CdAgCu (Imma) by PET-MAD-S 1.6 (machine-learned potential) -> shear modulus (Hill average) 28.85 GPa, Young's modulus (Hill average) 78.08 GPa
HfSSe (P-3m1) by PBE+D3(BJ) -> shear modulus (Hill average) 27.27 GPa, Young's modulus (Hill average) 65.96 GPa, elastic constant C11 129.1 GPa, elastic constant C12 23.63 GPa, elastic constant C13 9.12 GPa
orthorhombic perovskite barium zirconium sulfide by GGA-PBEsol -> shear modulus (Hill average) 31.65 GPa, Young's modulus (Hill average) 79.74 GPa, Poisson's ratio (Hill average) 0.260, longitudinal speed of sound in a polycrystal 4.612 km/s, transverse speed of sound in a polycrystal 2.628 km/s [lab value: Young's modulus 84.2 GPa (single crystal, nanoindentation)]
NaCl-type barium selenide by PBE+SOC -> shear modulus (Hill average) 22.27 GPa, Young's modulus (Hill average) 55.80 GPa, elastic constant C11 85.28 GPa, elastic constant C12 13.84 GPa, elastic constant C44 16.07 GPa, Poisson's ratio (Hill average) 0.253
WPd2NiSi2 (P3m1) by PET-OMat-S (machine-learned potential) -> shear modulus (Hill average) 23.02 GPa, Young's modulus (Hill average) 66.25 GPa, elastic constant C11 237.9 GPa, elastic constant C12 212.5 GPa, elastic constant C13 103.8 GPa, elastic constant C33 315.1 GPa
KLiTi4O8 (F-43m) by MACE-MPA-0 (machine-learned potential) -> shear modulus (Hill average) 26.13 GPa, Young's modulus (Hill average) 73.43 GPa, elastic constant C11 153.9 GPa, elastic constant C12 116.8 GPa, elastic constant C44 32.89 GPa
Sc5GaN6 (P2/m) by SevenNet-l3i5+D3(BJ) (machine-learned potential) -> shear modulus (Hill average) 127.6 GPa, Young's modulus (Hill average) 318.3 GPa
NaLaHf2O6 (Fm-3m), P = 12 GPa by PET-MAD-S 1.6 (machine-learned potential) -> shear modulus (Hill average) 112.0 GPa, Young's modulus (Hill average) 287.9 GPa, elastic constant C11 476.7 GPa, elastic constant C12 96.38 GPa, elastic constant C44 77.46 GPa
ordered Hf0.75Ti0.25C (Pmmm) by PET-OMAD-S (machine-learned potential) -> shear modulus (Hill average) 162.3 GPa, Young's modulus (Hill average) 395.4 GPa, Poisson's ratio (Hill average) 0.218, longitudinal speed of sound in a polycrystal 6.345 km/s, transverse speed of sound in a polycrystal 3.809 km/s, elastic Debye temperature 552.3 K
wurtzite indium antimonide (P63mc) by r²SCAN -> shear modulus (Hill average) 21.31 GPa, Young's modulus (Hill average) 54.61 GPa, elastic constant C11 74.25 GPa, elastic constant C12 30.95 GPa, elastic constant C13 19.57 GPa, elastic constant C33 86.45 GPa [lab value: InSb (F-43m): shear modulus 22.1 GPa (isotropic average of measured elastic constants); InSb (zincblende, F-43m): Young's modulus 61.9 GPa (isotropic polycrystal average)]
Y2InN3 (Immm) by GGA-PBEsol -> shear modulus (Hill average) 98.67 GPa, Young's modulus (Hill average) 247.8 GPa, Poisson's ratio (Hill average) 0.256, longitudinal speed of sound in a polycrystal 6.686 km/s, transverse speed of sound in a polycrystal 3.830 km/s
half-Heusler TiNiSi by SevenNet-0+D3(BJ) (machine-learned potential) -> shear modulus (Hill average) 43.00 GPa, Young's modulus (Hill average) 118.5 GPa, elastic constant C11 228.2 GPa, elastic constant C12 129.2 GPa, elastic constant C44 39.15 GPa, Poisson's ratio (Hill average) 0.378
KBiO3 (Pm-3m), on the lattice of KNbO3 by GGA-PBEsol -> shear modulus (Hill average) 106.3 GPa, Young's modulus (Hill average) 271.9 GPa, elastic constant C12 69.33 GPa, elastic constant C44 66.65 GPa, Poisson's ratio (Hill average) 0.279, longitudinal speed of sound in a polycrystal 6.683 km/s
magnesium tin nitride (P3m1) by GGA-PBE (remark: doubtful) -> shear modulus (Hill average) 56.15 GPa, Young's modulus (Hill average) 144.5 GPa, elastic constant C11 202.6 GPa, elastic constant C12 86.20 GPa, elastic constant C13 62.94 GPa, elastic constant C33 191.3 GPa
ordered Hg0.5Zn0.5Se (P3m1) by GGA-PBEsol (remark: doubtful) -> shear modulus (Hill average) 18.22 GPa, Young's modulus (Hill average) 49.28 GPa, elastic constant C11 75.98 GPa, elastic constant C12 45.05 GPa, elastic constant C13 38.95 GPa, elastic constant C33 106.5 GPa
gallium arsenide by GGA-PBE -> shear modulus (Hill average) 40.59 GPa, Young's modulus (Hill average) 99.64 GPa, elastic constant C11 99.44 GPa, elastic constant C12 41.73 GPa, elastic constant C44 51.01 GPa [lab value: shear modulus 48.8 GPa (zincblende, isotropic polycrystal average), Young's modulus 118 GPa, C11 119 GPa (zincblende, 300 K, recommended value), C12 53.8 GPa (zincblende, 300 K, recommended value), C44 59.4 GPa (at room temperature, on a single crystal)]
Co3Ag (Imm2) by MACE-MPA-0 (machine-learned potential) -> shear modulus (Hill average) 44.05 GPa, Young's modulus (Hill average) 120.7 GPa, Poisson's ratio (Hill average) 0.370, longitudinal speed of sound in a polycrystal 4.815 km/s, transverse speed of sound in a polycrystal 2.186 km/s, elastic Debye temperature 313.5 K
Cd3PAs (Cmme) by MACE-MPA-0 (machine-learned potential) -> shear modulus (Hill average) 15.69 GPa, Young's modulus (Hill average) 42.56 GPa, Poisson's ratio (Hill average) 0.356, longitudinal speed of sound in a polycrystal 3.511 km/s, transverse speed of sound in a polycrystal 1.659 km/s, elastic Debye temperature 188.1 K
Ge3SSe2 (P-3m1) by GGA-PBEsol -> shear modulus (Hill average) 50.51 GPa, Young's modulus (Hill average) 121.5 GPa, elastic constant C11 131.6 GPa, elastic constant C12 27.45 GPa, elastic constant C13 45.74 GPa, elastic constant C33 112.3 GPa
Ag (Fm-3m) by SevenNet-l3i5 (machine-learned potential) -> shear modulus (Hill average) 21.60 GPa, Young's modulus (Hill average) 60.15 GPa, elastic constant C11 111.1 GPa, elastic constant C12 84.28 GPa, elastic constant C44 29.73 GPa [lab value: shear modulus 29 GPa (polycrystal, cast block, average over directions, torsion), Young's modulus 76 GPa (fcc, annealed), C11 124 GPa (fcc, 298 K), C12 90.7 GPa (fcc, single crystal, 298 K, adiabatic), C44 43.7 GPa (single crystal)]
Pb2ZrHfO6 (R3m) by SevenNet-0 (machine-learned potential) -> shear modulus (Hill average) 51.17 GPa, Young's modulus (Hill average) 134.6 GPa, elastic constant C11 219.2 GPa, elastic constant C12 93.45 GPa, elastic constant C13 74.71 GPa, elastic constant C33 176.0 GPa
Ga8TeSe7 (P3m1) by PET-OMat-S+D3(BJ) (machine-learned potential) -> shear modulus (Hill average) 17.78 GPa, Young's modulus (Hill average) 44.64 GPa, elastic constant C11 86.81 GPa, elastic constant C12 24.61 GPa, elastic constant C13 10.32 GPa, elastic constant C33 37.66 GPa
Co2WTeO8 (P2) by SevenNet-l3i5 (machine-learned potential) -> shear modulus (Hill average) 52.16 GPa, Young's modulus (Hill average) 138.3 GPa, Poisson's ratio (Hill average) 0.326, longitudinal speed of sound in a polycrystal 5.475 km/s, transverse speed of sound in a polycrystal 2.784 km/s, elastic Debye temperature 412.0 K
hcp nickel by EAM (force field) -> shear modulus (Hill average) 78.90 GPa, Young's modulus (Hill average) 205.9 GPa, energy relative to the fcc structure 2.40 meV/atom, Poisson's ratio (Hill average) 0.305, longitudinal speed of sound in a polycrystal 5.606 km/s, transverse speed of sound in a polycrystal 2.969 km/s [lab value: Ni (Fm-3m): shear modulus 75.8 GPa (293 K), Poisson's ratio 0.312 (293 K, unmagnetised, soft), longitudinal speed of sound 5850 m/s, transverse speed of sound 2.96 km/s (polycrystal, 293 K); Ni (fcc, Fm-3m): Young's modulus 200 GPa]
SnGe6Pb (P3m1) by PET-OMat-S (machine-learned potential) -> shear modulus (Hill average) 16.21 GPa, Young's modulus (Hill average) 43.48 GPa, elastic constant C11 71.89 GPa, elastic constant C12 24.21 GPa, elastic constant C13 36.39 GPa, elastic constant C33 73.66 GPa
VTi3Si8 (Amm2) by PET-MAD-S 1.6 (machine-learned potential) -> shear modulus (Hill average) 102.6 GPa, Young's modulus (Hill average) 245.5 GPa, Poisson's ratio (Hill average) 0.196, longitudinal speed of sound in a polycrystal 8.018 km/s, transverse speed of sound in a polycrystal 4.929 km/s, elastic Debye temperature 676.2 K
ordered W0.5Mo0.5Te2 (P-6m2) by PBE+D3(BJ) -> shear modulus (Hill average) 40.76 GPa, Young's modulus (Hill average) 95.48 GPa, elastic constant C11 138.8 GPa, elastic constant C12 26.90 GPa, elastic constant C13 15.36 GPa
HfSnS4 (Pc) by PET-OMat-S (machine-learned potential) -> shear modulus (Hill average) 36.30 GPa, Young's modulus (Hill average) 94.52 GPa, Poisson's ratio (Hill average) 0.302, longitudinal speed of sound in a polycrystal 4.740 km/s, transverse speed of sound in a polycrystal 2.526 km/s, elastic Debye temperature 306.0 K
rock-salt YN (Fm-3m) by rev-vdW-DF2 -> shear modulus (Hill average) 124.4 GPa, Young's modulus (Hill average) 298.9 GPa, elastic constant C11 333.4 GPa, elastic constant C12 83.21 GPa, elastic constant C44 124.0 GPa
Sc5Y2N7 (R-3m) by PET-OMat-S (machine-learned potential) -> shear modulus (Hill average) 136.8 GPa, Young's modulus (Hill average) 327.6 GPa, elastic constant C11 363.3 GPa, elastic constant C12 94.43 GPa, elastic constant C13 81.73 GPa, elastic constant C33 379.9 GPa
ordered Si1.5Ge0.5C (P3m1) by PET-MAD-S 1.6 (machine-learned potential) -> shear modulus (Hill average) 80.57 GPa, Young's modulus (Hill average) 204.6 GPa, elastic constant C11 238.8 GPa, elastic constant C12 60.58 GPa, elastic constant C13 113.2 GPa, elastic constant C33 313.4 GPa
GaAlP2 (P3m1) by GGA-PBEsol -> shear modulus (Hill average) 47.87 GPa, Young's modulus (Hill average) 121.1 GPa, elastic constant C11 155.8 GPa, elastic constant C12 57.02 GPa, elastic constant C13 41.03 GPa